DFT results

SnS in Ama2 / r2SCAN+rVV10 / volume: 24.4 Å³ per atom [measured: SnS (Pnma): volume 24.54 Å³/atom (diffraction)]